Simulation summary

## chalcopyrite CuGaTe2 in I-42d
ensemble Monte Carlo (on r²SCAN's valleys corrected by HSE06) results
electron velocity roll-off from the peak field Ep to 2E_p: 17 %
electron peak velocity v_peak: 0.68 10⁷ cm/s
field required for 90% of maximum electron velocity: 2.4 kV/cm
electron mobility parallel to the electric field (Monte Carlo): 3500 cm2/V·s
average carrier energy for electrons under a 20 kV/cm applied field: 0.205 eV
mean electron velocity over the first 50 nm of travel (E = 20 kV/cm): 1.46 10⁷ cm/s

## Li₄Mn₃Fe₃Sb₂O₁₆ in P1
r²SCAN+U results
total magnetic moment per atom: 0.11 μ_B/atom

## Ag₃GeTe₄ in I4̄2m, (001) surface
r²SCAN+rVV10 results
work function Φ: 5.39 eV

## Ca₃FeGe₂O₈ in Pmc2₁
r²SCAN+U results
calculated Eg: 2.14 eV

## Hf₉W₄Co in P6₃/mmc
r2SCAN results
total magnetic moment per atom: 0.00 μ_B/atom

## In2Te2S in Imm2
r2SCAN results
D_calc: 5.04 g/cc
formation energy with respect to competing phases: 38 meV atom⁻¹
crystal binding energy relative to isolated atoms: 2.98 eV atom⁻¹

## C₅N₆ in P3₂21
r²SCAN+rVV10 results
V/N: 13.8 A^3/atom
observed: volume = 14.31 Å³/atom (150 K, diffraction)

## Hg₂Nb₂O₇ in Fd3̄m
r²SCAN, on the structure from r²SCANh, of the electrons alone, at long wavelengths results
refractive index n (r2SCAN): 2.617
Δn (r2SCAN): 0.000

## CuAlGeTe₄ in I4̄
r2SCAN results
largest principal value of the r2SCAN BTE lattice thermal conductivity tensor at room temperature: 5.31 W m-1 K-1

## hafnium tungstate in C2/c, element: O, hole: whole
r²SCAN, with a whole hole results
first-inflection energy of the oxygen K absorption edge with a full 1s core hole: 530.9 eV
energy of the first absorption maximum at the oxygen K edge in the full-core-hole (FCH) approximation: 531.8 eV
O K-edge XANES first-peak cross section (full core hole): 0.858 Mb
O K-edge XANES main peak position with a full core hole: 535.3 eV

## NiRhTeO6 in P42nm, element: Rh
PBEsol+U+V results
mean U_LR: 6.29 eV
average intersite interaction V with the ligands from linear-response theory: 1.31 eV
d character of the VBM (PBEsol+U+V): 13 %

## CsGaS₂-mC16
r2SCAN results
lattice contribution to the thermal conductivity along a at room temperature (Boltzmann transport, r2SCAN functional): 0.94 W m-1 K-1
lattice thermal conductivity along the b axis at room temperature (BTE, r2SCAN): 0.46 W m-1 K-1
lattice thermal conductivity along the c axis at room temperature (BTE, r2SCAN): 3.57 W m-1 K-1
phonon mean free path at which the normalized cumulative κL reaches 0.5 (BTE with r2SCAN, T = 300 K): 8.8 nm
κL (avg., isotopically pure, 300 K, r2SCAN-BTE): 1.55 W m-1 K-1
τ_4ph⁻¹/τ_tot⁻¹ for heat-carrying modes (r2SCAN-BTE, T = 300 K): 21.0 %

## Ba4InTaO8 in Cmmm
HSE06 results
calculated minimum vertical gap between the valence and conduction bands: 5.02 eV
D_calc: 7.00 g/cc
formation energy with respect to competing phases: -35 meV atom⁻¹

## ordered Ga₀.₇₅Al₀.₂₅P in I4̄2m, (102) surface
r²SCAN+rVV10 results
surface energy per unit area: 1.08 J m-2

## Hf₂Te in C2/m
r²SCAN+rVV10 results
bandwidth of hyperbolic dispersion: 0.00 eV
chroma C*: 6
perceptual lightness L*: 72.7
CIELAB a*: 0.00
CIE b*: 6
minimum ħω_p over polarizations: 1.57 eV

## spinel manganese(II) chromite
r2SCAN results
K0: 189 GPa
observed: bulk modulus = 199.2 GPa (powder, synchrotron XRD in diamond-anvil cell to 9 GPa)

## β-tantalum oxide nitride
r2SCAN results
ΔE (1st peak − 1st inflection point): 2.1 eV

## Hf₅CuPb₃ in P6₃/mcm
r2SCAN results
K0: 117 GPa

## thallium bismuth diselenide in R3̄m
HSE06 results
calculated minimum vertical gap between the valence and conduction bands: 0.50 eV

## Fe₃Pd₈ in C2/m
r2SCAN results
maximum local magnetic moment: 3.52 μB
saturation magnetisation μ_0M_s: 0.90 T
absolute spin polarisation at the Fermi level: 50 %
energy of the lowest non-ferromagnetic order relative to the ferromagnetic state: 40 meV per magnetic atom

## UZrC₂ in R3̄m
r2SCAN results
formation energy per atom: -0.63 eV atom⁻¹

## maslovite (BiPtTe)
r²SCAN+rVV10, with independent particles results
Im(ñ) of the film at 193 nm: 2.03
film refractive index at 193 nm: 1.33

## Sc2N in R-3m
PBEsol results
D_calc: 3.70 g/cc
formation energy with respect to competing phases: 20 meV atom⁻¹
Fermi-level density of states: 0.69 per eV per atom

## PrPdGa in Pnma
r2SCAN results
remark: 4f moments left out
total magnetic moment per atom: 0.00 μ_B/atom

## Li₂LaNb₂O₇ in I4/mmm
r²SCAN, from the Fermi surface results
average plasma frequency ωp: 2.66 eV

## sudburyite (PdSb) in P63/mmc, (20-21) surface
r2SCAN results
surface energy per unit area: 0.77 J m-2

## Li2ZrTeO6 in R3
r²SCAN+rVV10 results
shear modulus: 98 GPa
Young's modulus: 238 GPa

## AgMgGaSe₃ in Cm
ensemble Monte Carlo (on r²SCAN's valleys corrected by HSE06) results
mean electron velocity over the first 50 nm of travel (E = 100 kV/cm): 3.29 10⁷ cm/s
electron vd (100 kV/cm): 1.29 10⁷ cm/s

## Ag2Au9In in C2/m
r2SCAN results
total magnetic moment per atom: 0.00 μ_B/atom

## Hf₂TiO₆ in P4₂/mnm
r²SCAN0 results
clamped-ion dielectric permittivity ε(∞): 4.43
lowest zone-centre optical mode frequency: 73 cm^-1
highest Γ-point phonon frequency including LO–TO splitting: 835 cm^-1

## NaTl3 in I4/mmm
r2SCAN results
total magnetic moment per atom: 0.00 μ_B/atom

## Mg2CoTa2O8 in C2/c
r²SCAN+U results
remark: without scattering by spins
κL along a at room temperature (BTE, r2SCAN+U): 4.47 W m-1 K-1
b-axis lattice thermal conductivity κl at room temperature from Boltzmann transport theory at the r²SCAN+U level: 4.50 W m-1 K-1
r²SCAN+U Boltzmann transport lattice thermal conductivity κ_lat along [001] at room temperature: 5.96 W m-1 K-1
lattice thermal conductivity along the most conductive direction at room temperature (BTE, r2SCAN+U): 6.05 W m-1 K-1
average κL at room temperature without isotope scattering (r2SCAN+U, phonon BTE): 4.99 W m-1 K-1